r2SCAN meta-GGA predicts that the (110) surface of HgLi3 (Fm-3m) (4.6 Å film) has a work function of 3.08 eV.

HSE06 hybrid DFT gives a thin film exposing the (100) face of manganese phosphide (~8 Å thick, outermost P replaced by Te) (remark: doubtful: this k-mesh is coarse for a metal) a work function of 4.59 eV.

GGA-PBE gives the (110) L10 MgIn surface (14.0-Å-thick slab) a work function of 3.91 eV.

GGA-PBEsol gives the (100) ordered W0.5Mo0.5Si2 surface (C2/m) (15.6-Å-thick slab) a work function of 4.53 eV.

revPBE gives a 2D form of iron(II) selenide (P4/nmm) (2-layer-thick film) (remark: doubtful) a work function of 4.12 eV. When FeSe (P4/nmm) is measured, the work function is 5.05 eV (on the (001) face, by laser photoemission, on a cleaved crystal).

r2SCAN+D3(BJ) gives a 2D form of Cu1 O2 Sn1 (P4mm) (2-layer-thick film) (remark: doubtful) a work function of 4.98 eV.

GGA-PBE gives a thin film exposing the (001) face of Au1 Bi2 Cu1 Fe2 (~8 Å thick, outermost Bi replaced by P) a work function of 4.29 eV.

GGA-PBE gives the (100) Al1 Mn2 Sb1 surface (P21) (9.9-Å-thick slab) a work function of 4.26 eV.

GGA-PBE gives the (110) C2 Ta1 V1 surface (P4/mmm) (6.5-Å-thick slab) a work function of 3.76 eV.

GGA-PBE predicts that the (10-10) anti-CdI2-type dititanium oxide surface (15.5-Å-thick slab) has a work function of 3.62 eV.

rSCAN predicts that the (0001) Pt2 Si3 surface (P63/mmc) (6.0-Å-thick slab) has a work function of 4.33 eV.

GGA-PBEsol gives the (010) Al1 Ru3 surface (Immm) (6.5-Å-thick slab) a work function of 5.01 eV.

DFT-LDA gives the (001) ordered Ta0.6Nb0.4 surface (C2/m) (5.1-Å-thick slab) a work function of 4.09 eV.

r2SCAN meta-GGA gives the (100) Mo1 Nb1 surface (P2/m) (9.3-Å-thick slab) a work function of 3.70 eV.

GGA-PBE gives the (001) body-centered cubic niobium metal surface (6.6-Å-thick slab) a work function of 3.65 eV. When it is measured, the work function is 4.02 eV (bcc, single crystal, (001) face).

GGA-PBEsol gives the (001) Co1 Ge1 Ni1 Si1 surface (P21/m) (17.5-Å-thick slab) a work function of 4.56 eV.

GGA-PBE predicts that the (111) L12 MnZn3 surface (6.6-Å-thick slab) (remark: not the ground state) has a work function of 4.35 eV.

GGA-PBE predicts that the (111) fcc elemental silver surface (12.0-Å-thick slab) has a work function of 4.49 eV. As measured, it has a work function of 4.6 eV (single crystal, (111) face, UPS secondary electron cutoff).

GGA-PBE predicts that the (010) N3 Nb1 Ta2 surface (Ima2) (13.4-Å-thick slab) has a work function of 4.55 eV.

GGA-PBEsol predicts that the (11-20) dititanium nitride surface (R-3m) (4.5-Å-thick slab) has a work function of 3.34 eV.

GGA-PBEsol predicts that the (11-20) zeta-Nb4C3 surface (4.7-Å-thick slab) has a work function of 3.75 eV.

GGA-PBE predicts that the (100) marcasite-type nickel diarsenide surface (9.5-Å-thick slab) has a work function of 4.71 eV.

GGA-PBEsol predicts that the (010) ordered In0.5Ga0.5Sb surface (Cm) (11.4-Å-thick slab) has a work function of 4.30 eV.

DFT-LDA gives the (0001) surface of TiW2 (P-3m1) (13.7 Å film) a work function of 3.80 eV.

GGA-PBEsol gives the (11-20) alpha-nickel monosulfide surface (6.8-Å-thick slab) a work function of 5.01 eV.

r2SCAN meta-GGA predicts that the (110) zinc-blende tantalum monocarbide surface (5.0-Å-thick slab) has a work function of 3.88 eV. In experiments on TaC (Fm-3m), the work function is 3.7 eV (vacuum work function).

r2SCAN meta-GGA gives the (010) surface of TiGeSi (Fdd2) (6.5 Å film) a work function of 3.93 eV.

GGA-PBE predicts that the (11-20) ordered Hf0.5Zr0.5C surface (R-3m) (9.8-Å-thick slab) has a work function of 3.41 eV.

r2SCAN meta-GGA gives the (001) pyrite cobalt disulfide surface (10.8-Å-thick slab) (remark: doubtful) a work function of 4.53 eV.

GGA-PBE predicts that the (110) Co1 Cu2 Ti1 surface (Pmmm) (6.5-Å-thick slab) has a work function of 4.45 eV.

vdW-DF-cx predicts that the (001) Fe3 Ni2 surface (Immm) (13.3-Å-thick slab) has a work function of 3.94 eV.

GGA-PBE gives the (001) tungsten carbide surface (Cmcm) (8.9-Å-thick slab) a work function of 4.65 eV. When WC (P-6m2) is measured, the work function is 3.6 eV (Richardson value, A = 2.7 A/cm2K2, thermionic emission).